Computed values

crystal, space group, case, method, remark, result, experiment
(0 0 1) Mo1 Si6 W2 surface, C222, 6.6-Å-thick slab, PBEsol, -, average nearest-neighbour interatomic distance 2.516 Å; slab thickness between the outermost nuclei 4.523 Å; separation of the closest pair of atoms 2.442 Å, -
orthorhombic-I HfO2, Pbca, -, PBE, doubtful: it includes the strain energy of another functional's geometry, ΔE_f -3.6 eV atom⁻¹, "HfO2 (P21/c): formation enthalpy = -1145 kJ/mol (298 K, Barin thermochemical tables)"
C2 Nb1 Ta1, P-6m2, "neutral V(C) (next to 2 Nb and 3 Ta), supercell size: 32 atoms, reference: pure elements", SCAN, doubtful: it includes the strain energy of another functional's geometry, energy of formation 1.9 eV, -
Na8TeSeO10, P1, -, MACE-MPA-0 (machine-learned potential), doubtful: the cell and its end members may not have kept one structure, alloy formation enthalpy from the P-1 parent compounds Na4TeO5 and Na4SeO5 9.631 meV atom⁻¹, -
Mo1 Te4 W1, C2/m, -, PBE+D3(BJ), -, ΔE_f -0.2 eV atom⁻¹, -
C1 Cr1 Hf2 N2, P3m1, "neutral Cr(Hf) (next to 3 C and 3 N), 24-atom host supercell", r2SCAN, -, electronic DOS in a window of about ±0.4 eV centered on the Fermi energy 0.308 states/eV per atom; spin polarization near E_F 27.66 %; total spin moment per cell 12.11 Bohr magnetons; maximum local spin moment 2.323 Bohr magnetons, -
(1 0 0) Al3 Ga2 In1 Sb6 surface, C2, 6.7-Å-thick slab, PBE, -, average nearest-neighbour interatomic distance 2.703 Å; slab thickness between the outermost nuclei 5.235 Å; separation of the closest pair of atoms 2.679 Å, -
Al1 B5 N3 P3, Cm, -, HSE06@PBE, -, calculated width of the largest electronic gap close to E_F 1.209 eV; calculated E_LUMO − E_HOMO 1.209 eV, -
(0 0 1) Te surface, Pm-3m, 16.0-Å-thick slab, PBE, -, average nearest-neighbour interatomic distance 3.133 Å; slab thickness between the outermost nuclei 12.59 Å; separation of the closest pair of atoms 3.124 Å, -
As1 Br1 Zr1, P3m1, "freestanding sheet, 1-layer-thick film", r2SCAN, -, conduction-band effective mass 2.03 m_0, -
Ge1 Pd1 Pt1 Si1, Pmn2_1, -, PW91, -, electronic DOS in a window of about ±0.2 eV centered on the Fermi energy 0.257 states/eV per atom, -
HfTa2Nb4N7, C2/m, "Bi substituting for Ta, 1 in 6", r2SCAN, -, electronic DOS in a window of about ±0.4 eV centered on the Fermi energy 0.287 states/eV per atom, -
S4 Sn1 Zr1, P2/m, -, HSE06, -, calculated minimum direct band gap 1.306 eV, -
Ba1 H2, Fm-3m, "Sr(Ba), 1 of 16 replaced", PBEsol, -, cell length a 6.243 Å; mean dopant-site bond length (CN = 8) 2.592 Å; volume change per atom -1.426 %, -
Ni1 Pt1 Si2, P4mm, "Co(Pt), 1 of 8 replaced", PET-OMat-S (machine-learned potential), -, substitutional energy 0.1 eV, -
marcasite-type RuSb2, -, "Pt(Ru), 1 of 8 replaced", PET-OMat-S+D3(BJ) (machine-learned potential), -, substitutional energy -0.4 eV, -
alpha-Zr, P63/mmc, "neutral Zr interstitial, 36-atom cell", PBE, -, electronic DOS in a window of about ±0.4 eV centered on the Fermi energy 1.071 states/eV per atom, -
chalcopyrite CdGeAs2, -, -, SCAN, -, ΔE_f -0.1 eV atom⁻¹, "formation enthalpy = -64.8 kJ/mol, or -0.168 eV/atom"
Ba2 Ca1 O1 Pb1, P4/mmm, -, PBEsol, -, electronic DOS in a window of about ±0.4 eV centered on the Fermi energy 0.270 states/eV per atom, -
Al1 Cd2 In3 O8, R-3m, -, optB88-vdW, -, conduction-band effective mass 0.19 m_0, -
MnCo2Ni, Pmm2, -, SevenNet-0 (machine-learned potential), -, wavenumber of the lowest-lying optical phonon at the Brillouin zone centre (negative if imaginary) 116.5 1/cm, -
Al6 Mo1 Ti1, C2/m, "neutral O(i), supercell size: 24 atoms, reference: pure elements", r²SCAN+rVV10, -, energy of formation -2.0 eV, -
RuGa3, P42/mnm, "neutral Ga vacancy (2-fold site), 32-atom cell, Ru-rich", AM05, doubtful: it includes the strain energy of another functional's geometry, energy of formation 2.2 eV, -
MnP-type PtSi, -, -, PBEsol, -, electronic DOS in a window of about ±0.2 eV centered on the Fermi energy 0.235 states/eV per atom, -